{"formula": "InSb-IV", "sg": "Cmcm, No. 63", "xc": "r²SCAN+rVV10", "density of states at the Fermi level [per eV per atom]": 0.32}
{"formula": "NaMnF3", "sg": "R3c", "xc": "HSE06", "calculated band gap [eV]": 5.09}
{"formula": "intermetallic Mg2Zn5", "sg": "Ibam, No. 72", "xc": "r2SCAN", "per-atom electron population of the occupied Zn(3d) states": 10, "centre of gravity of the occupied Zn 3d states with respect to the Fermi energy [eV]": -7.85}
{"formula": "yttrium rhodium copper germanide (Y2RhCu3Ge4)", "sg": "P-4m2, No. 115", "xc": "r2SCAN", "ε″ (interband, 3 eV)": 12, "ε″ (interband, 5 eV)": 9.1}
{"formula": "BaHfSeS2", "sg": "P4/mmm, No. 123", "xc": "r²SCAN+rVV10", "stiffness matrix element C11 [GPa]": 167, "stiffness matrix element C12 [GPa]": 45.2, "stiffness matrix element C13 [GPa]": 33.9, "stiffness matrix element C33 [GPa]": 150, "stiffness matrix element C44 [GPa]": 33.4, "stiffness matrix element C66 [GPa]": 42.5}
{"formula": "barium rhodium platinum antimonide (Ba2Rh3PtSb4)", "sg": "P-4m2, No. 115", "xc": "r2SCAN", "per-atom electron population of the occupied Ba(5p) states": 6.0, "centre of gravity of the occupied Ba 5p states with respect to the Fermi energy [eV]": -13.32, "per-atom electron population of the occupied Rh(4d) states": 8.6, "centre of gravity of the occupied Rh 4d states with respect to the Fermi energy [eV]": -2.27, "per-atom electron population of the occupied Pt(5d) states": 9.2, "centre of gravity of the occupied Pt 5d states with respect to the Fermi energy [eV]": -3.38}
{"formula": "intermetallic Zr3Au2Al", "sg": "Fd-3m, No. 227", "xc": "r2SCAN", "ħω_p (intraband, unscreened) [eV]": 1.85, "LSPR quality factor −ε′/ε″ (λ = 633 nm)": 0.26, "fraction of incident sunlight absorbed by an opaque specimen [%]": 42, "fraction of daylight transmitted by a 10-nm-thick film [%]": 28, "average interband ε₂ between 800 and 2500 nm": 44}
{"formula": "yttrium iridium palladium germanide (Y2IrPd3Ge4)", "sg": "P4mm, No. 99", "xc": "r2SCAN", "mean Y Bader volume [Å3]": 15.9, "mean Ir Bader volume [Å3]": 23.6, "mean Pd Bader volume [Å3]": 20.1, "mean Ge Bader volume [Å3]": 16.6}
{"formula": "intermetallic CaPd3", "sg": "R-3m, No. 166", "xc": "r2SCAN", "spectral reflectance R(λ) at 450 nm [%]": 51, "spectral reflectance R(λ) at 550 nm [%]": 60, "spectral reflectance R(λ) at 633 nm [%]": 63, "spectral reflectance R(λ) at 650 nm [%]": 63}
{"formula": "Zr4NiCuP2", "sg": "Pm", "xc": "r2SCAN", "formation energy [eV per atom]": -1.01}
{"formula": "body-centered cubic Li", "xc": "r2SCAN", "ħω_p (intraband, unscreened) [eV]": 6.96, "position of the lowest plasmon resonance [eV]": 7.29, "LSPR quality factor −ε′/ε″ (λ = 633 nm)": 17, "fraction of incident sunlight absorbed by an opaque specimen [%]": 3, "fraction of daylight transmitted by a 10-nm-thick film [%]": 75, "average interband ε₂ between 800 and 2500 nm": 0.00, "lab value": "plasma energy = 6.4 eV (by fitting optical data)"}
{"formula": "CrAsS3", "sg": "Pnma, No. 62", "xc": "r²SCAN+rVV10", "average Bader charge of Cr [e]": 1.39, "average Bader charge of As [e]": 0.90, "average Bader charge of S [e]": -0.77}
{"formula": "C14H15N3O3", "sg": "P-1, No. 2", "xc": "r²SCAN+rVV10", "formation energy [eV per atom]": -0.20}
{"formula": "intermetallic Y2CuZn16", "sg": "R3m, No. 160", "xc": "r2SCAN", "CIELAB lightness": 80, "a* value": 2, "b* (CIELAB color)": -6, "CIELAB chroma": 7}
{"formula": "intermetallic NiIr4In5", "sg": "P4/mmm, No. 123", "xc": "r2SCAN", "ε_1 at 633 nm": -0.73, "imaginary relative permittivity (2nk) at 633 nm": 13}
{"formula": "lithium magnesium tungsten oxide (Li2MgW2O8)", "sg": "P-1, No. 2", "xc": "HSE06", "calculated minimum direct energy gap [eV]": 5.29, "calculated band gap with SOC [eV]": 5.14, "calculated direct gap E_g,dir with spin-orbit coupling included [eV]": 5.26}
{"formula": "CaNi2P4", "sg": "Fddd", "xc": "r2SCAN", "ħω_p (intraband, unscreened) [eV]": 2.99, "lowest of the three principal unscreened plasma energies [eV]": 2.47, "position of the lowest plasmon resonance [eV]": 18.62, "fraction of incident sunlight absorbed by an opaque specimen [%]": 55, "fraction of daylight transmitted by a 10-nm-thick film [%]": 35, "spectral extent of optical hyperbolicity [eV]": 0.00}
{"formula": "intermetallic Mg3Zr2", "sg": "R-3m, No. 166", "xc": "r2SCAN", "elastic shear modulus [GPa]": 18.0, "E [GPa]": 48.7, "transverse contraction ratio": 0.35, "calculated density [g cm⁻³]": 3.64, "bulk modulus under hydrostatic loading [GPa]": 54.8, "universal elastic anisotropy (A_U)": 41}
{"formula": "yttrium magnesium indium selenide (YMgInSe3)", "sg": "Cmcm, No. 63", "xc": "r²SCAN+rVV10", "formation energy [eV per atom]": -1.40}
{"formula": "yttrium scandium telluride (YSc2Te)", "sg": "Cmcm, No. 63", "xc": "r²SCAN+rVV10", "ρλ along the worst axis [×10⁻¹⁶ Ω m²]": 66.5, "spin polarization of the current [%]": 35}
{"formula": "Mg5NiZn4", "sg": "P4/mmm", "xc": "r2SCAN", "average Bader charge of Mg [e]": 1.55, "average Bader charge of Ni [e]": -1.78, "average Bader charge of Zn [e]": -1.49}
{"formula": "BaCa2MgSi2O8", "sg": "P-3", "xc": "r²SCAN shifted to the HSE06 gap", "direct absorption onset at α = 1 μm⁻¹ [eV]": 7.10, "calculated optical absorption onset relative to E_g [eV]": 0.17, "direct absorption onset at α = 10 μm⁻¹ [eV]": 7.67, "direct absorption coefficient at 589 nm [per μm]": 0.00, "ideal solar cell efficiency for a 0.5 μm thick absorber with direct absorption only [%]": 0.0}
{"formula": "TlFeI3", "sg": "Pnma", "xc": "r²SCAN+U+rVV10", "formation energy [eV per atom]": -0.56}
{"formula": "intermetallic LaYPtAg", "sg": "F-43m, No. 216", "xc": "r2SCAN", "bulk modulus K [GPa]": 82}